Relaxed structures from a DFT study of interstitial Fe in RuSi (P213)

They can include metastable forms and reference structures, such as a clean host or a free molecule. Learned potentials proposed many of the starting structures, and made any amorphous part.

A periodic cell (FeRu80Si80, charge -1, atomic moments summing to 1 μB), relaxed in r2SCAN:
161
Lattice="4.7051 9.4102 9.4102 9.4102 -4.7051 9.4102 4.7051 9.4102 -9.4102" pbc="T T T"
Ru 6.382 8.757 -6.392
Ru 7.551 11.216 -5.204
Si 5.057 7.413 -5.06
Si 7.435 8.994 -4.26
Si 7.443 13.703 -4.276
Ru 5.254 5.245 -4.124
Ru 5.215 9.953 -4.108
Ru 4.12 7.599 -2.885
Ru 8.858 7.636 -2.921
Ru 8.852 12.34 -2.915
Si 6.65 6.639 -2.77
Si 6.643 11.349 -2.794
Si 4.286 5.112 -1.925
Si 9.001 5.126 -1.936
Si 9.005 9.823 -1.926
Si 8.993 14.537 -1.948
Ru 6.494 4.144 -1.782
Ru 6.497 8.838 -1.792
Ru 11.217 8.851 -1.783
Ru 2.937 1.782 -0.602
Ru 7.634 6.502 -0.569
Ru 12.322 6.501 -0.566
Ru 7.62 11.198 -0.575
Si 5.135 2.774 -0.428
Si 5.112 7.476 -0.416
Si 9.835 7.472 -0.417
Si 9.819 12.185 -0.427
Si 2.76 4.315 0.418
Si 7.479 4.306 0.414
Si 12.196 4.293 0.411
Si 7.477 8.994 0.405
Si 12.174 9.022 0.407
Si 7.468 13.7 0.41
Ru 0.529 0.523 0.532
Ru 5.277 5.296 0.561
Ru 9.982 5.27 0.563
Ru 5.274 9.964 0.557
Ru 9.97 9.982 0.56
Ru 9.982 14.685 0.551
Fe 3.021 0.654 1.704
Ru 8.857 2.924 1.788
Ru 4.161 2.952 1.756
Ru 4.135 7.626 1.793
Ru 8.857 7.625 1.787
Ru 13.526 7.636 1.788
Ru 8.843 12.333 1.781
Ru 8.819 16.998 1.797
Si 6.673 1.957 1.925
Si 1.708 2.236 1.942
Si 6.657 6.644 1.934
Si 11.334 6.651 1.941
Si 6.648 11.344 1.932
Si 11.337 11.364 1.938
Si 11.35 16.039 1.964
Si 13.659 9.875 2.741
Si 4.283 5.144 2.756
Si 9.005 5.121 2.765
Si 13.666 5.094 2.765
Si 8.998 9.827 2.762
Si 8.988 14.535 2.761
Ru 6.493 4.145 2.908
Ru 11.204 4.145 2.919
Ru 6.501 8.839 2.906
Ru 11.2 8.866 2.913
Ru 11.188 13.561 2.911
Si 4.609 0.481 3.008
Ru 7.639 1.808 4.139
Ru 7.628 6.491 4.138
Ru 12.325 6.512 4.132
Ru 7.624 11.194 4.135
Ru 12.315 11.218 4.148
Ru 12.294 1.769 4.158
Ru 12.316 15.884 4.174
Si 5.089 2.788 4.288
Si 9.835 2.763 4.297
Si 5.116 7.477 4.289
Si 9.834 7.47 4.283
Si 14.55 7.475 4.319
Si 9.821 12.181 4.291
Si 14.524 12.185 4.301
Si 7.471 4.287 5.108
Si 12.188 4.299 5.124
Si 7.476 8.989 5.102
Si 12.183 9.005 5.119
Si 7.462 13.69 5.129
Si 12.167 13.694 5.123
Si 7.516 -0.397 5.157
Ru 5.299 0.568 5.292
Ru 9.961 0.554 5.28
Ru 5.26 5.269 5.251
Ru 9.986 5.265 5.261
Ru 5.262 9.967 5.25
Ru 9.98 9.975 5.264
Ru 14.664 9.992 5.298
Ru 14.68 14.68 5.275
Ru 8.858 -1.805 6.502
Ru 8.852 2.921 6.495
Ru 4.122 7.616 6.485
Ru 8.87 7.616 6.48
Ru 13.548 7.621 6.497
Ru 8.848 12.318 6.49
Ru 13.549 12.341 6.501
Si 6.647 -2.764 6.643
Si 6.657 1.959 6.642
Si 6.664 6.608 6.601
Si 11.352 6.646 6.642
Si 6.645 11.342 6.619
Si 11.353 11.354 6.645
Si 11.334 1.93 6.657
Si 16.042 11.356 6.651
Si 9.014 9.827 7.448
Si 8.999 0.409 7.489
Si 9.011 5.118 7.452
Si 13.695 5.102 7.492
Ru 6.468 8.802 7.514
Si 13.698 9.819 7.482
Ru 11.207 -0.572 7.62
Ru 11.199 4.14 7.623
Ru 6.495 4.156 7.602
Ru 15.9 8.842 7.624
Ru 11.207 8.851 7.624
Ru 15.904 13.555 7.626
Ru 7.602 1.81 8.841
Ru 7.628 6.471 8.835
Ru 12.328 6.491 8.849
Ru 12.338 11.205 8.846
Ru 17.023 11.192 8.846
Ru 12.316 1.787 8.86
Si 9.819 -1.954 8.982
Si 9.81 2.778 8.993
Si 5.09 7.486 8.993
Si 9.854 7.462 9.011
Si 14.533 7.459 8.987
Si 14.534 12.177 8.997
Si 7.514 8.765 9.526
Si 7.461 4.278 9.817
Si 12.177 4.287 9.822
Si 12.212 8.993 9.822
Ru 9.953 0.583 9.938
Ru 9.979 5.258 9.96
Ru 10.021 9.978 9.974
Ru 14.678 9.967 9.978
Ru 8.837 2.927 11.202
Ru 8.896 7.579 11.243
Ru 13.574 7.596 11.194
Si 11.334 1.946 11.351
Si 11.352 6.62 11.36
Si 16.039 11.345 11.358
Si 8.996 5.145 12.172
Si 13.708 5.112 12.173
Si 13.713 9.814 12.182
Ru 11.141 -0.426 12.349
Ru 11.186 4.142 12.321
Ru 15.904 8.839 12.332
Ru 11.313 8.817 12.368
Ru 12.324 1.808 13.566
Ru 12.34 6.47 13.556
Si 9.827 7.45 13.688
Si 14.528 7.464 13.7
Si 12.166 4.28 14.525
Si 13.684 5.105 16.88

A periodic cell (FeRu80Si80, charge +1, atomic moments summing to 1 μB), relaxed in r2SCAN:
161
Lattice="4.7051 9.4102 9.4102 9.4102 -4.7051 9.4102 4.7051 9.4102 -9.4102" pbc="T T T"
Ru 6.394 8.777 -6.403
Si 5.069 7.427 -5.068
Si 7.437 8.999 -4.258
Si 7.454 13.713 -4.266
Ru 5.26 5.253 -4.132
Ru 5.233 9.971 -4.113
Ru 4.126 7.61 -2.892
Ru 8.855 7.632 -2.92
Ru 8.849 12.332 -2.912
Si 6.648 6.643 -2.77
Si 6.64 11.354 -2.778
Si 4.289 5.119 -1.933
Si 8.999 5.124 -1.936
Si 8.999 9.819 -1.915
Si 8.991 14.534 -1.946
Ru 6.499 4.152 -1.79
Ru 6.499 8.845 -1.791
Ru 11.213 8.846 -1.785
Ru 2.924 1.777 -0.604
Ru 7.632 6.503 -0.569
Ru 12.328 6.497 -0.563
Ru 7.618 11.202 -0.567
Si 5.131 2.793 -0.435
Si 5.115 7.478 -0.417
Si 9.831 7.474 -0.415
Si 9.818 12.183 -0.42
Si 2.768 4.319 0.408
Si 7.481 4.305 0.41
Si 12.185 4.292 0.408
Si 7.474 8.997 0.409
Si 12.17 9.016 0.411
Si 7.466 13.7 0.414
Ru 0.557 0.538 0.532
Ru 5.276 5.288 0.554
Ru 9.979 5.272 0.561
Ru 5.272 9.969 0.558
Ru 9.97 9.982 0.561
Ru 9.978 14.687 0.555
Fe 3.055 0.662 1.662
Ru 8.857 2.924 1.789
Ru 4.147 2.958 1.763
Ru 4.139 7.625 1.791
Ru 8.853 7.625 1.786
Ru 13.528 7.631 1.793
Ru 8.846 12.333 1.785
Ru 8.825 17.017 1.785
Si 6.675 1.956 1.926
Si 1.707 2.213 1.942
Si 6.654 6.645 1.932
Si 11.33 6.652 1.944
Si 6.648 11.347 1.934
Si 11.339 11.362 1.939
Si 11.351 16.044 1.957
Si 9.002 5.122 2.764
Si 13.668 5.101 2.767
Si 4.292 5.152 2.76
Si 8.996 9.828 2.762
Si 13.666 9.865 2.753
Si 8.991 14.534 2.763
Ru 6.491 4.144 2.905
Ru 11.203 4.148 2.916
Ru 6.5 8.841 2.906
Ru 11.199 8.865 2.914
Ru 11.194 13.564 2.91
Si 4.588 0.449 3.024
Ru 7.633 1.803 4.143
Ru 12.305 1.777 4.15
Ru 7.625 6.491 4.138
Ru 12.324 6.509 4.136
Ru 7.622 11.198 4.137
Ru 12.316 11.217 4.147
Ru 2.875 1.819 4.179
Ru 12.33 15.894 4.158
Si 5.109 2.791 4.3
Si 9.833 2.765 4.292
Si 5.118 7.475 4.287
Si 9.829 7.472 4.282
Si 14.533 7.484 4.324
Si 9.823 12.182 4.288
Si 14.524 12.186 4.297
Si 7.471 4.287 5.107
Si 12.183 4.296 5.121
Si 7.476 8.99 5.1
Si 12.179 9.008 5.12
Si 7.468 13.696 5.123
Si 12.173 13.701 5.119
Si 7.512 -0.4 5.156
Ru 5.283 0.567 5.302
Ru 9.966 0.557 5.276
Ru 5.259 5.265 5.252
Ru 9.983 5.267 5.259
Ru 5.26 9.968 5.25
Ru 9.978 9.976 5.263
Ru 14.665 9.992 5.289
Ru 14.678 14.677 5.274
Ru 8.858 -1.803 6.501
Ru 8.852 2.919 6.493
Ru 4.125 7.615 6.483
Ru 8.866 7.614 6.481
Ru 13.541 7.626 6.502
Ru 8.85 12.322 6.492
Ru 13.549 12.337 6.499
Si 6.649 -2.768 6.644
Si 6.659 1.953 6.647
Si 6.66 6.608 6.6
Si 11.347 6.649 6.644
Si 6.642 11.348 6.608
Si 11.351 11.359 6.641
Si 11.339 1.935 6.651
Si 16.042 11.355 6.651
Si 9.01 9.83 7.441
Si 9.001 0.411 7.482
Si 9.008 5.113 7.451
Si 13.697 5.11 7.488
Ru 6.461 8.804 7.521
Si 13.699 9.826 7.482
Ru 11.208 -0.571 7.621
Ru 6.489 4.144 7.607
Ru 11.198 4.143 7.621
Ru 15.901 8.846 7.624
Ru 11.202 8.86 7.634
Ru 15.902 13.556 7.624
Ru 7.615 1.8 8.844
Ru 7.621 6.461 8.833
Ru 12.326 6.495 8.85
Ru 12.328 11.211 8.846
Ru 17.02 11.193 8.847
Ru 12.319 1.793 8.853
Si 9.81 -1.936 8.98
Si 9.82 2.774 8.996
Si 9.852 7.444 8.983
Si 5.084 7.475 8.981
Si 14.532 7.464 8.991
Si 14.53 12.18 8.997
Si 7.507 8.746 9.521
Si 7.459 4.272 9.821
Si 12.179 4.289 9.821
Si 12.215 8.995 9.825
Ru 9.962 0.576 9.957
Ru 9.977 5.262 9.963
Ru 10.013 9.978 9.981
Ru 14.674 9.971 9.975
Ru 8.842 2.923 11.201
Ru 8.898 7.603 11.219
Ru 13.57 7.601 11.198
Si 11.342 1.952 11.348
Si 11.359 6.617 11.358
Si 16.045 11.348 11.352
Si 8.999 5.137 12.17
Si 13.708 5.113 12.173
Si 13.715 9.819 12.182
Ru 11.191 4.144 12.321
Ru 15.906 8.843 12.331
Ru 11.158 -0.459 12.355
Ru 11.299 8.816 12.367
Ru 12.322 1.804 13.563
Ru 12.34 6.475 13.556
Si 9.839 7.444 13.698
Si 14.53 7.468 13.698
Si 12.166 4.282 14.526
Si 13.679 5.107 16.872

A periodic cell (FeRu36Si36, charge +2), relaxed in HSE06 with forces of up to 0.11 eV/Å left:
73
Lattice="0 -4.7051 -9.4102 -9.4102 0 4.7051 -4.7051 9.4102 0" pbc="T T T"
Ru -5.288 2.925 -7.643
Si -2.769 -2.745 -7.482
Si -5.088 -4.279 -6.689
Si -5.102 0.425 -6.662
Si -5.135 5.101 -6.664
Ru -7.595 -0.586 -6.495
Ru -2.907 -0.546 -6.505
Ru -7.615 4.157 -6.475
Ru -6.466 -2.941 -5.315
Ru -1.771 -2.906 -5.303
Ru -11.183 1.761 -5.304
Ru -6.485 1.783 -5.288
Si -9.016 -1.928 -5.157
Si -4.262 -1.911 -5.145
Si -8.961 2.742 -5.136
Si -4.319 2.736 -5.095
Si -11.327 4.046 -4.585
Si -11.361 -0.412 -4.317
Si -6.623 -0.379 -4.32
Si -1.933 -0.396 -4.314
Si -6.599 4.303 -4.302
Ru -8.828 -4.14 -4.192
Ru -8.829 0.576 -4.153
Ru -4.125 0.564 -4.143
Ru -8.79 5.29 -4.123
Ru -4.148 5.279 -4.13
Fe -11.042 5.411 -3.072
Ru -9.997 -1.768 -2.94
Ru -5.287 -1.755 -2.938
Ru -9.936 2.923 -2.922
Ru -5.267 2.903 -2.918
Ru -5.291 7.635 -2.939
Si -7.712 -2.492 -2.784
Si -12.176 1.944 -2.754
Si -7.461 1.935 -2.758
Si -2.757 1.95 -2.78
Si -7.438 6.672 -2.783
Si -9.839 0.454 -1.964
Si -5.108 0.438 -1.941
Si -5.101 5.112 -1.938
Ru -2.935 -0.561 -1.799
Ru -7.655 -0.492 -1.76
Ru -2.914 4.135 -1.794
Ru -12.402 4.082 -1.722
Ru -7.539 4.108 -1.748
Si -9.532 5.142 -1.695
Ru -11.188 1.785 -0.574
Ru -6.468 1.777 -0.554
Ru -1.774 1.786 -0.59
Ru -11.195 6.524 -0.573
Ru -6.485 6.497 -0.58
Si -9.005 -1.917 -0.388
Si -8.984 2.744 -0.414
Si -4.282 2.765 -0.42
Si -8.976 7.501 -0.39
Si -4.325 7.478 -0.436
Si -6.648 -0.406 0.417
Si -11.378 4.296 0.423
Si -6.6 4.311 0.43
Si -6.628 9.009 0.386
Ru -8.849 0.585 0.567
Ru -4.107 0.578 0.562
Ru -8.813 5.278 0.591
Ru -4.119 5.295 0.555
Ru -9.975 2.935 1.767
Ru -5.246 2.928 1.778
Ru -9.958 7.629 1.77
Si -7.457 1.948 1.901
Si -12.152 6.628 1.887
Si -7.457 6.677 1.937
Si -9.838 0.408 2.747
Si -9.794 5.099 2.766
Ru -12.35 8.808 2.83

A periodic cell (FeRu36Si36, charge +2, net moment 2 μB), relaxed in HSE06 with forces of up to 0.12 eV/Å left:
73
Lattice="0 -4.7051 -9.4102 -9.4102 0 4.7051 -4.7051 9.4102 0" pbc="T T T"
Ru -5.278 2.907 -7.639
Si -2.764 -2.745 -7.48
Si -5.074 -4.284 -6.669
Si -5.104 0.427 -6.67
Si -5.133 5.093 -6.659
Ru -7.602 -0.567 -6.505
Ru -2.918 -0.552 -6.499
Ru -7.602 4.144 -6.487
Ru -6.47 -2.923 -5.37
Ru -1.755 -2.904 -5.312
Ru -11.182 1.758 -5.306
Ru -6.473 1.776 -5.287
Si -8.983 -1.943 -5.153
Si -4.283 -1.916 -5.122
Si -4.312 2.738 -5.099
Si -8.967 2.777 -5.113
Si -11.446 3.987 -4.527
Si -11.357 -0.409 -4.323
Si -6.635 -0.397 -4.316
Si -1.933 -0.409 -4.316
Si -6.579 4.305 -4.313
Ru -8.842 -4.161 -4.183
Ru -8.83 0.588 -4.163
Ru -4.106 0.583 -4.135
Ru -8.734 5.295 -4.141
Ru -4.156 5.272 -4.133
Fe -10.98 5.496 -3.15
Ru -9.997 -1.759 -2.945
Ru -5.263 -1.696 -2.928
Ru -9.949 2.911 -2.906
Ru -5.26 2.907 -2.92
Ru -5.29 7.626 -2.934
Si -7.443 1.924 -2.77
Si -2.74 1.945 -2.778
Si -7.457 6.676 -2.768
Si -7.771 -2.538 -2.671
Si -12.187 1.932 -2.749
Si -9.845 0.466 -1.976
Si -5.079 0.464 -1.938
Si -5.105 5.114 -1.943
Ru -2.908 -0.552 -1.785
Ru -7.653 -0.475 -1.773
Ru -2.912 4.135 -1.801
Ru -12.391 4.082 -1.729
Ru -7.532 4.1 -1.744
Si -9.584 5.033 -1.661
Ru -11.191 1.782 -0.566
Ru -6.461 1.775 -0.557
Ru -1.766 1.798 -0.59
Ru -11.229 6.524 -0.561
Ru -6.486 6.492 -0.581
Si -4.337 7.477 -0.452
Si -8.998 -1.9 -0.378
Si -8.975 2.732 -0.423
Si -4.277 2.776 -0.421
Si -9.016 7.51 -0.426
Si -6.648 -0.407 0.42
Si -11.379 4.284 0.421
Si -6.604 4.321 0.439
Si -6.62 9.009 0.398
Ru -4.118 5.291 0.542
Ru -8.852 0.581 0.562
Ru -4.099 0.584 0.567
Ru -8.823 5.291 0.583
Ru -9.964 2.937 1.761
Ru -5.253 2.938 1.764
Ru -9.959 7.634 1.767
Si -7.456 1.96 1.882
Si -12.156 6.625 1.887
Si -7.453 6.665 1.94
Si -9.842 0.414 2.739
Si -9.796 5.111 2.754
Ru -12.347 8.81 2.824

A periodic cell (FeRu36Si36, charge +1, net moment 1 μB), relaxed in HSE06 with forces of up to 0.14 eV/Å left:
73
Lattice="0 -4.7051 -9.4102 -9.4102 0 4.7051 -4.7051 9.4102 0" pbc="T T T"
Ru -5.295 2.913 -7.638
Si -2.768 -2.741 -7.483
Si -5.081 -4.28 -6.681
Si -5.101 0.424 -6.663
Si -5.135 5.099 -6.667
Ru -7.602 -0.575 -6.5
Ru -2.91 -0.549 -6.501
Ru -7.611 4.153 -6.475
Ru -6.464 -2.936 -5.348
Ru -1.77 -2.907 -5.309
Ru -11.182 1.766 -5.305
Ru -6.487 1.778 -5.285
Si -9 -1.952 -5.158
Si -4.286 -1.919 -5.14
Si -8.961 2.747 -5.125
Si -4.327 2.729 -5.084
Si -11.329 4.056 -4.599
Si -11.356 -0.409 -4.318
Si -6.627 -0.393 -4.326
Si -1.935 -0.399 -4.316
Si -6.598 4.304 -4.302
Ru -8.852 -4.166 -4.195
Ru -8.829 0.575 -4.155
Ru -4.118 0.57 -4.139
Ru -8.776 5.29 -4.129
Ru -4.162 5.275 -4.122
Fe -11.021 5.383 -3.053
Ru -9.992 -1.769 -2.944
Ru -5.271 -1.73 -2.94
Ru -9.933 2.915 -2.91
Ru -5.268 2.9 -2.914
Ru -5.293 7.637 -2.944
Si -7.7 -2.505 -2.78
Si -7.463 1.934 -2.758
Si -12.177 1.954 -2.761
Si -2.752 1.952 -2.78
Si -7.445 6.683 -2.785
Si -9.842 0.454 -1.966
Si -5.103 0.436 -1.943
Si -5.101 5.113 -1.934
Ru -2.924 -0.554 -1.79
Ru -7.655 -0.487 -1.767
Ru -2.913 4.138 -1.795
Ru -12.423 4.071 -1.708
Ru -7.53 4.107 -1.744
Si -9.519 5.147 -1.677
Ru -11.192 1.784 -0.571
Ru -6.464 1.775 -0.554
Ru -1.777 1.795 -0.592
Ru -6.483 6.499 -0.584
Ru -11.22 6.527 -0.542
Si -8.999 -1.924 -0.394
Si -8.987 2.748 -0.415
Si -4.28 2.765 -0.421
Si -8.998 7.507 -0.4
Si -4.323 7.483 -0.433
Si -6.649 -0.407 0.413
Si -11.38 4.296 0.418
Si -6.597 4.319 0.432
Si -6.624 9.011 0.389
Ru -4.115 5.296 0.549
Ru -8.852 0.588 0.562
Ru -4.105 0.578 0.565
Ru -8.811 5.286 0.591
Ru -9.973 2.94 1.765
Ru -5.249 2.933 1.767
Ru -9.954 7.634 1.775
Si -7.456 1.956 1.894
Si -12.152 6.628 1.882
Si -7.46 6.678 1.939
Si -9.835 0.412 2.747
Si -9.796 5.103 2.766
Ru -12.352 8.806 2.816

A periodic cell (FeRu36Si36, charge +1, net moment 3 μB), relaxed in HSE06 with forces of up to 0.12 eV/Å left:
73
Lattice="0 -4.7051 -9.4102 -9.4102 0 4.7051 -4.7051 9.4102 0" pbc="T T T"
Ru -5.283 2.912 -7.641
Si -2.773 -2.742 -7.479
Si -5.085 -4.293 -6.672
Si -5.102 0.42 -6.663
Si -5.129 5.092 -6.654
Ru -7.602 -0.564 -6.502
Ru -2.917 -0.551 -6.494
Ru -7.609 4.146 -6.489
Ru -6.467 -2.922 -5.382
Ru -1.756 -2.906 -5.312
Ru -11.178 1.761 -5.306
Ru -6.476 1.783 -5.287
Si -8.988 -1.951 -5.151
Si -4.282 -1.929 -5.122
Si -4.312 2.739 -5.097
Si -8.967 2.775 -5.108
Si -11.446 3.995 -4.52
Si -11.354 -0.406 -4.326
Si -6.631 -0.392 -4.325
Si -1.936 -0.406 -4.312
Si -6.585 4.306 -4.316
Ru -8.847 -4.165 -4.183
Ru -8.827 0.585 -4.157
Ru -4.106 0.587 -4.138
Ru -8.737 5.289 -4.143
Ru -4.148 5.276 -4.133
Fe -10.977 5.515 -3.159
Ru -10.002 -1.763 -2.945
Ru -5.262 -1.687 -2.933
Ru -9.952 2.91 -2.907
Ru -5.258 2.911 -2.922
Ru -5.292 7.628 -2.934
Si -7.444 1.933 -2.77
Si -2.743 1.954 -2.779
Si -7.462 6.677 -2.767
Si -7.771 -2.533 -2.676
Si -12.187 1.932 -2.748
Si -9.845 0.457 -1.971
Si -5.08 0.462 -1.938
Si -5.102 5.114 -1.942
Ru -2.911 -0.551 -1.784
Ru -7.657 -0.478 -1.765
Ru -7.536 4.108 -1.753
Ru -2.91 4.14 -1.799
Ru -12.39 4.078 -1.732
Si -9.605 5.006 -1.658
Ru -11.186 1.784 -0.565
Ru -6.463 1.782 -0.559
Ru -1.769 1.799 -0.589
Ru -11.218 6.516 -0.564
Ru -6.485 6.494 -0.581
Si -8.999 -1.909 -0.374
Si -8.973 2.732 -0.411
Si -4.274 2.77 -0.419
Si -9.007 7.497 -0.422
Si -4.333 7.474 -0.446
Si -6.638 -0.398 0.412
Si -11.371 4.288 0.418
Si -6.602 4.317 0.425
Si -6.625 9.015 0.396
Ru -4.116 5.291 0.544
Ru -8.847 0.58 0.568
Ru -4.106 0.581 0.564
Ru -8.817 5.284 0.581
Ru -9.964 2.936 1.767
Ru -5.251 2.939 1.758
Ru -9.958 7.629 1.764
Si -7.455 1.967 1.88
Si -12.15 6.629 1.886
Si -7.456 6.673 1.936
Si -9.835 0.41 2.748
Si -9.792 5.107 2.756
Ru -12.346 8.806 2.827

A periodic cell (FeRu36Si36, net moment 2 μB), relaxed in HSE06 with forces of up to 0.14 eV/Å left:
73
Lattice="0 -4.7051 -9.4102 -9.4102 0 4.7051 -4.7051 9.4102 0" pbc="T T T"
Ru -5.295 2.906 -7.634
Si -2.766 -2.739 -7.484
Si -5.072 -4.28 -6.675
Si -5.098 0.426 -6.667
Si -5.135 5.098 -6.67
Ru -7.602 -0.571 -6.508
Ru -2.916 -0.551 -6.497
Ru -7.606 4.147 -6.484
Ru -6.458 -2.923 -5.351
Ru -1.758 -2.906 -5.313
Ru -11.173 1.769 -5.306
Ru -6.487 1.774 -5.283
Si -8.997 -1.955 -5.16
Si -4.279 -1.929 -5.125
Si -4.332 2.72 -5.078
Si -8.953 2.761 -5.102
Si -11.319 4.056 -4.597
Si -11.349 -0.405 -4.323
Si -6.628 -0.4 -4.332
Si -1.94 -0.405 -4.313
Si -6.594 4.31 -4.307
Ru -8.87 -4.174 -4.205
Ru -8.825 0.567 -4.165
Ru -4.124 0.57 -4.128
Ru -8.756 5.293 -4.144
Ru -4.164 5.27 -4.113
Fe -11.069 5.381 -3.048
Ru -9.997 -1.768 -2.948
Ru -5.272 -1.729 -2.94
Ru -9.918 2.876 -2.893
Ru -5.27 2.897 -2.911
Ru -5.293 7.636 -2.943
Si -7.711 -2.492 -2.779
Si -7.47 1.936 -2.758
Si -12.169 1.956 -2.753
Si -2.751 1.956 -2.786
Si -7.451 6.683 -2.779
Si -9.847 0.459 -1.97
Si -5.102 0.432 -1.939
Si -5.101 5.111 -1.931
Ru -2.919 -0.557 -1.783
Ru -7.665 -0.479 -1.766
Ru -2.913 4.141 -1.796
Ru -12.434 4.063 -1.693
Ru -7.524 4.111 -1.741
Si -9.527 5.14 -1.709
Ru -11.197 1.776 -0.556
Ru -6.463 1.773 -0.555
Ru -1.778 1.801 -0.598
Ru -6.474 6.498 -0.584
Ru -11.236 6.536 -0.534
Si -8.992 -1.926 -0.39
Si -8.996 2.749 -0.428
Si -4.278 2.765 -0.424
Si -9.012 7.507 -0.411
Si -4.317 7.491 -0.428
Si -6.65 -0.41 0.41
Si -11.375 4.304 0.415
Si -6.6 4.319 0.43
Si -6.616 9.014 0.39
Ru -4.106 5.299 0.549
Ru -8.851 0.593 0.569
Ru -4.102 0.578 0.565
Ru -8.816 5.29 0.577
Ru -9.971 2.944 1.763
Ru -5.247 2.936 1.761
Ru -9.951 7.639 1.773
Si -7.45 1.958 1.894
Si -12.151 6.63 1.882
Si -7.464 6.673 1.938
Si -9.832 0.411 2.752
Si -9.793 5.111 2.758
Ru -12.348 8.806 2.817

A periodic cell (FeRu36Si36, net moment 4 μB), relaxed in HSE06 with forces of up to 0.12 eV/Å left:
73
Lattice="0 -4.7051 -9.4102 -9.4102 0 4.7051 -4.7051 9.4102 0" pbc="T T T"
Ru -5.272 2.908 -7.647
Si -2.772 -2.747 -7.476
Si -5.077 -4.292 -6.659
Si -5.102 0.414 -6.654
Si -5.121 5.091 -6.659
Ru -2.927 -0.565 -6.478
Ru -7.603 -0.538 -6.507
Ru -7.603 4.137 -6.517
Ru -6.507 -2.927 -5.415
Ru -1.752 -2.92 -5.315
Ru -11.179 1.759 -5.303
Ru -6.468 1.791 -5.283
Si -8.975 -1.952 -5.156
Si -4.307 -1.958 -5.102
Si -4.301 2.744 -5.097
Si -8.962 2.782 -5.108
Si -11.434 4.011 -4.532
Si -11.354 -0.411 -4.325
Si -6.631 -0.394 -4.324
Si -1.939 -0.406 -4.307
Si -6.573 4.284 -4.336
Ru -8.845 -4.159 -4.177
Ru -8.824 0.592 -4.157
Ru -4.106 0.593 -4.132
Ru -8.702 5.245 -4.144
Ru -4.147 5.267 -4.135
Fe -10.942 5.546 -3.182
Ru -10.002 -1.761 -2.942
Ru -5.266 -1.652 -2.896
Ru -9.959 2.911 -2.913
Ru -5.26 2.908 -2.915
Ru -5.3 7.613 -2.942
Si -12.186 1.942 -2.756
Si -7.447 1.931 -2.759
Si -2.74 1.952 -2.773
Si -7.476 6.678 -2.77
Si -7.76 -2.521 -2.688
Si -9.857 0.454 -1.974
Si -5.067 0.475 -1.924
Si -5.109 5.112 -1.946
Ru -7.68 -0.471 -1.756
Ru -2.885 -0.545 -1.782
Ru -2.913 4.14 -1.799
Ru -12.383 4.086 -1.74
Ru -7.535 4.097 -1.732
Si -9.591 5.02 -1.665
Ru -11.19 1.785 -0.571
Ru -6.468 1.775 -0.551
Ru -1.763 1.81 -0.584
Ru -11.221 6.514 -0.565
Ru -6.481 6.493 -0.581
Si -9.004 -1.917 -0.381
Si -8.98 2.732 -0.412
Si -4.277 2.774 -0.412
Si -9.013 7.51 -0.427
Si -4.328 7.461 -0.446
Si -6.653 -0.4 0.418
Si -11.366 4.291 0.406
Si -6.602 4.323 0.436
Si -6.619 9.02 0.401
Ru -4.114 5.282 0.55
Ru -8.861 0.58 0.578
Ru -4.107 0.582 0.561
Ru -8.822 5.294 0.577
Ru -9.967 2.941 1.766
Ru -5.256 2.935 1.762
Ru -9.964 7.634 1.764
Si -7.472 1.981 1.869
Si -12.152 6.62 1.886
Si -7.447 6.664 1.933
Si -9.845 0.395 2.755
Si -9.794 5.117 2.754
Ru -12.361 8.785 2.827

A periodic cell (FeRu36Si36, charge -1, net moment 1 μB), relaxed in HSE06 with forces of up to 0.13 eV/Å left:
73
Lattice="0 -4.7051 -9.4102 -9.4102 0 4.7051 -4.7051 9.4102 0" pbc="T T T"
Ru -5.292 2.902 -7.64
Si -2.764 -2.738 -7.487
Si -5.068 -4.283 -6.677
Si -5.099 0.422 -6.663
Si -5.139 5.098 -6.672
Ru -7.591 -0.571 -6.503
Ru -2.914 -0.549 -6.497
Ru -7.599 4.144 -6.494
Ru -6.451 -2.932 -5.355
Ru -1.761 -2.902 -5.315
Ru -11.182 1.773 -5.314
Ru -6.482 1.774 -5.282
Si -8.991 -1.954 -5.158
Si -4.27 -1.941 -5.126
Si -4.333 2.721 -5.073
Si -8.959 2.769 -5.109
Si -11.315 4.065 -4.595
Si -11.344 -0.4 -4.326
Si -6.629 -0.396 -4.316
Si -1.935 -0.403 -4.317
Si -6.59 4.304 -4.312
Ru -8.865 -4.167 -4.197
Ru -8.832 0.578 -4.192
Ru -4.119 0.576 -4.129
Ru -8.749 5.266 -4.147
Ru -4.188 5.259 -4.104
Ru -9.995 -1.764 -2.951
Ru -5.244 -1.734 -2.957
Fe -11.068 5.386 -3.038
Ru -9.92 2.877 -2.895
Ru -5.275 2.889 -2.908
Ru -5.295 7.636 -2.948
Si -7.478 1.927 -2.755
Si -12.173 1.964 -2.754
Si -2.749 1.954 -2.783
Si -7.456 6.683 -2.788
Si -7.701 -2.475 -2.748
Si -9.853 0.472 -1.985
Si -5.112 0.424 -1.946
Si -5.107 5.103 -1.927
Ru -2.919 -0.558 -1.781
Ru -7.688 -0.437 -1.772
Ru -2.918 4.137 -1.794
Ru -12.443 4.065 -1.686
Ru -7.526 4.104 -1.743
Si -9.518 5.161 -1.702
Ru -11.194 1.778 -0.557
Ru -1.776 1.799 -0.596
Ru -6.469 6.496 -0.59
Ru -6.458 1.774 -0.548
Ru -11.268 6.505 -0.505
Si -8.976 -1.93 -0.392
Si -8.998 2.758 -0.421
Si -4.275 2.76 -0.422
Si -9.027 7.496 -0.421
Si -4.314 7.49 -0.431
Si -6.669 -0.416 0.404
Si -11.385 4.3 0.422
Si -6.592 4.314 0.426
Si -6.616 9.01 0.389
Ru -8.853 0.601 0.582
Ru -4.1 0.577 0.563
Ru -8.793 5.282 0.572
Ru -4.105 5.297 0.551
Ru -5.241 2.934 1.764
Ru -9.975 2.953 1.767
Ru -9.954 7.645 1.767
Si -7.445 1.958 1.898
Si -12.155 6.628 1.873
Si -7.463 6.67 1.939
Si -9.834 0.41 2.755
Si -9.778 5.119 2.759
Ru -12.353 8.806 2.82
